Calculated properties

Compound; Symmetry; Case; Theory; Remark; IP [eV]; measured
SrB2C2; I4/mcm; (100) surface, 10.8 Å film; LAK; -; 4.58; -
HfVSnS6 (hafnium vanadium tin sulfide); Cm, #8; freestanding sheet, thickness of 2 layers; r²SCAN+rVV10; -; 6.43; -
digallium triselenide; C2/m, #12; freestanding sheet, thickness of 2 layers; TASK; -; 5.50; -
HfZrS4; -; sheet; r²SCAN+D3(BJ)-ATM; -; 6.77; -
AgBSe2; P-1, #2; freestanding sheet, thickness of 2 layers; rVV10; -; 5.56; -
CaHSBr; P63mc; (11-20) surface, 8.7 Å film; r²SCAN+SOC; -; 6.70; -
cadmium telluride(110); Pbca, #61; slab thickness = 9.0 Å; PBEsol; -; 5.55; CdTe (F-43m): ionisation energy = 5.8 eV ((110) face)
Fr2TeS2(110); Cmc2_1, #36; slab thickness = 19.2 Å; r²SCAN; -; 3.65; -
Sr2Sn intermetallic; -; (001)-oriented film, approximately 10 Å thick, with Ba on the outermost Sr sites; HISS; -; 2.33; -
InAlAsSb; R3m; (11-20) surface, 10.8 Å film; HISS; -; 5.37; -
ordered Cd0.6Hg0.4S0.8Te0.2(010); Imm2, #44; slab thickness = 8.5 Å; HSE06; -; 5.44; -
ZrPtSSe3; Cm, #8; freestanding sheet, 1 monolayer; rVV10; doubtful; 5.57; -
ordered Mg0.2Cd0.8Se0.4Te0.6(010); Cm, #8; slab thickness = 4.5 Å; HISS; -; 6.44; -
ordered CdS0.8Se0.2(100); I-4, #82; slab thickness = 13.9 Å; r²SCAN+rVV10; -; 6.06; -
MgHf2O5; Cmcm; (001) surface, 15.5 Å film; r²SCAN+rVV10; -; 5.66; -
Sr2SiF8(001); C2/m, #12; slab thickness = 4.4 Å; PBEsol; -; 8.04; -
CuAsSe2(100); Pna2_1, #33; slab thickness = 3.8 Å; EV93; -; 4.61; -
Na5InO4 (sodium indium oxide); Pmmn, #59; (001) surface plane, slab thickness = 10.9 Å; PBEsol; -; 4.42; -
Fr2MoOCl5(100); I4mm, #107; slab thickness = 7.3 Å; HSE06; -; 6.72; -
Ge3Si; I-42d; (110) surface, 11.9 Å film, hydrogen-capped; r²SCAN+D3(BJ); -; 4.48; -
pyrite-type SiN2(110); -; slab thickness = 4.7 Å; BEEF-vdW; -; 5.50; -
LiCaCoH6 (lithium calcium cobalt hydride); -; (110)-oriented film, approximately 9 Å thick, with F on the outermost H sites; r²SCAN; -; 5.57; -
Fr2SnI4 (francium tin iodide); -; (100)-oriented film, ca. 9 Å thick, in the ordered crystal's own setting; TASK; -; 4.60; -
Al5P3Sb2; Imm2; (100) surface, 6.1 Å film; LDA; -; 5.37; -
La2GeI2; R-3m, #166; freestanding sheet, thickness of 3 layers; HISS; -; 5.32; -
AlZrTaO6 (aluminum zirconium tantalum oxide); P4_2nm, #102; (100) surface plane, slab thickness = 9.3 Å; r²SCAN; -; 8.00; -
RhBi2; P21/c; (010) surface, 6.8 Å film; PBEsol; -; 4.14; -
SiSbTe3; R-3, #148; freestanding sheet, 1 monolayer; vdW-DF2; -; 5.09; -
lead(IV) sulfide; -; (010)-oriented film, ca. 10 Å thick; PBEsol; -; 4.25; -
C3N2H4I; C2/m, #12; freestanding sheet, 1 monolayer; MS1; -; 5.67; -
silver antimony sulfide(001); P2/c, #13; slab thickness = 10.8 Å; PBEsol; -; 5.29; -
ordered InP0.8Sb0.2(100); Imm2, #44; slab thickness = 8.5 Å; r²SCAN; -; 5.29; -